{"formula": "Al3As3InP", "sg": "Cm, No. 8", "xc": "r2SCAN", "calculated widest gap near the Fermi level [eV]": 1.343, "calculated gap between filled and empty levels [eV]": 1.343}
{"formula": "zinc-blende AlN", "case": "Se_N center, 1 in 27", "experiment": "undoped AlN (zincblende, F-43m): band gap = 5.34 eV", "xc": "r2SCAN", "calculated widest gap near the Fermi level [eV]": 3.503, "calculated gap between filled and empty levels [eV]": 0.000}
{"formula": "CeO6Th2", "sg": "Immm, No. 71", "xc": "B3LYP", "calculated widest gap near the Fermi level [eV]": 3.829, "calculated gap between filled and empty levels [eV]": 3.829}
{"formula": "Cd3Zn3S5Te", "sg": "P3m1", "case": "neutral S vacancy (site 5 of 5), 36-atom cell", "xc": "HSE03", "calculated widest gap near the Fermi level [eV]": 1.045, "calculated gap between filled and empty levels [eV]": 1.045}
{"formula": "C6Cs2IrLiN6", "sg": "Fm-3m, No. 225", "case": "N_C (q = 0) center, 32-atom cell", "xc": "PBEsol", "remark": "doubtful: the cell's symmetry or starting geometry may have kept it from a lower structure", "calculated widest gap near the Fermi level [eV]": 4.452, "calculated gap between filled and empty levels [eV]": 0.000}
{"formula": "ordered In0.5Ga1.5O3", "sg": "Cm, No. 8", "experiment": "In0.5Ga1.5O3 (alloy): band gap = 4.55 eV (film)", "xc": "r2SCAN", "calculated widest gap near the Fermi level [eV]": 2.289, "calculated gap between filled and empty levels [eV]": 2.289}
{"formula": "ordered Ge0.4Si0.6", "sg": "Cm, No. 8", "case": "As_Si center (site 4 of 6), 1 in 18", "xc": "r2SCAN", "calculated widest gap near the Fermi level [eV]": 0.677, "calculated gap between filled and empty levels [eV]": 0.000}
{"formula": "ordered In0.5Ga0.5Te", "case": "Ge_Ga center in a sheet, 25% Ge", "xc": "PBEsol", "calculated widest gap near the Fermi level [eV]": 0.313, "calculated gap between filled and empty levels [eV]": 0.000}
{"formula": "YGaAlN3", "sg": "Cc", "xc": "PBEsol", "calculated widest gap near the Fermi level [eV]": 2.314, "calculated gap between filled and empty levels [eV]": 2.314}
{"formula": "W3MoS8", "sg": "Pmm2", "case": "neutral S vacancy (site 3 of 4), 24-atom cell", "experiment": "Mo0.25W0.75S2 (alloy, P63/mmc): optical gap = 1.9 eV (1 layer, reflectance contrast at room temperature)", "xc": "LDA", "calculated widest gap near the Fermi level [eV]": 0.253, "calculated gap between filled and empty levels [eV]": 0.253}
{"formula": "ordered In0.25Al0.75As", "sg": "R3m, No. 160", "case": "In_Al (q = 0) center (site 3 of 3), 32-atom cell", "xc": "HSE06@PBE", "calculated widest gap near the Fermi level [eV]": 1.451, "calculated gap between filled and empty levels [eV]": 1.451}
{"formula": "AlGaIn2S6", "sg": "R3, No. 146", "case": "Pb_In center (site 1 of 2), 1 in 6", "xc": "PBE", "calculated widest gap near the Fermi level [eV]": 0.296, "calculated gap between filled and empty levels [eV]": 0.000}
{"formula": "Rb2Hf2O5", "sg": "P4/mmm", "case": "neutral O vacancy (6-fold site), 36-atom cell", "xc": "PBE0@PBE", "calculated widest gap near the Fermi level [eV]": 2.533, "calculated gap between filled and empty levels [eV]": 2.533}
{"formula": "ordered Sc0.8In0.2N", "sg": "R-3m, No. 166", "xc": "HSE06", "calculated widest gap near the Fermi level [eV]": 1.466, "calculated gap between filled and empty levels [eV]": 1.466}
{"formula": "ordered MgS0.875Se0.125", "sg": "P3m1, No. 156", "case": "V_S (q = 0) center (site 6 of 7), 48-atom cell", "xc": "HSE06@PBE", "calculated widest gap near the Fermi level [eV]": 2.685, "calculated gap between filled and empty levels [eV]": 2.685}
{"formula": "α-cristobalite-like CO2", "xc": "LDA", "calculated widest gap near the Fermi level [eV]": 6.432, "calculated gap between filled and empty levels [eV]": 6.432}